Simulation summary

HSE06 predicts that Ni2In-type CoMnGe has a volume of 13.3 Å3/atom.

r²SCAN+D3(BJ) gives the strontium copper oxide Sr<sub>2</sub>CuO<sub>4</sub> (space group I4/mmm, No. 139) a volume of 12.8 Å3/atom.

LDA gives the lanthanum lutetium sulfide La<sub>3</sub>LuS<sub>4</sub> (space group Cmmm, No. 65) a volume of 22.6 Å3/atom.

PET-OMat-S (machine-learned potential) predicts that the magnesium cadmium zinc sulfide MgCd<sub>3</sub>Zn<sub>3</sub>S<sub>7</sub> (space group R3m, No. 160) has a volume of 23.1 Å3/atom.

rMS-RPBEl gives W2GaC (space group R3m) a volume of 13.1 Å3/atom.

PBEsol predicts that ScPtAu intermetallic (space group I4mm, No. 107) has a volume of 17.2 Å3/atom.

N12 gives MgTiZn intermetallic (space group P4/nmm, No. 129) a volume of 17.2 Å3/atom.

SOGGA gives PbSnSi<sub>2</sub>O<sub>8</sub> (space group P2/m, No. 10) a volume of 10.3 Å3/atom.

SOGGA11 predicts that the tungsten selenide WSe<sub>3</sub> (space group Pm-3m, No. 221) has a volume of 30.2 Å3/atom.

PET-OMAD-S (machine-learned potential) gives CuPt-ordered Ga<sub>2</sub>PAs a volume of 21.4 Å3/atom.

SevenNet-0 (machine-learned potential) predicts that ScCa<sub>2</sub>IO<sub>6</sub> (space group R3, No. 146) has a volume of 14.2 Å3/atom.

r²SCAN predicts that Sn<sub>2</sub>Ba<sub>4</sub>SeS<sub>7</sub> (space group P1, No. 1) has a volume of 30.8 Å3/atom.

PBEsol gives PbGe<sub>4</sub>SeTe<sub>4</sub> (space group I4/mmm, No. 139) a volume of 26.3 Å3/atom.

PBEsol gives the potassium sodium thallium iodide K<sub>2</sub>NaTlI<sub>4</sub> (space group P2/m, No. 10) a volume of 40.1 Å3/atom.

vdW-DF3-opt2 predicts that BaSc<sub>2</sub>Mg intermetallic (space group Fm-3m, No. 225) has a volume of 28.4 Å3/atom.

PBEsol gives TiSiO<sub>4</sub> (space group I4<sub>1</sub>/a, No. 88) a volume of 8.8 Å3/atom.

LDA gives Ga<sub>3</sub>InTe<sub>3</sub>Se (space group P3m1, No. 156) a volume of 28.7 Å3/atom.

r²SCAN predicts that the zirconium sulfide ZrS (space group P4/nmm, No. 129) has a volume of 18.0 Å3/atom. In the lab, ZrS (P4/nmm) shows a volume of 19.88 Å³/atom (diffraction).

r²SCAN gives HfAu<sub>2</sub>Cl<sub>2</sub>Br<sub>4</sub> (space group C2/m, No. 12) a volume of 34.0 Å3/atom.

r²SCAN gives NiNbAl2 (space group P4/mmm) a volume of 14.4 Å3/atom.

HSE06 gives MgScCuZn intermetallic (space group F-43m, No. 216) a volume of 17.1 Å3/atom.

r²SCAN+D3(BJ) predicts that KAuSe2 (space group P4/mbm) (-3% biaxial strain in the (100) plane) has a volume of 26.0 Å3/atom. When unstrained KAuSe2 (P4/mbm) is measured, the volume is 27.16 Å³/atom (diffraction).

SevenNet-l3i5 (machine-learned potential) predicts that the tin tantalum niobium oxide SnTaNbO<sub>6</sub> (space group Cm, No. 8) (under biaxial strain of -1% in the (001) plane) has a volume of 14.9 Å3/atom.

LDA gives HfNbMo2 (space group Fm-3m) a volume of 16.5 Å3/atom.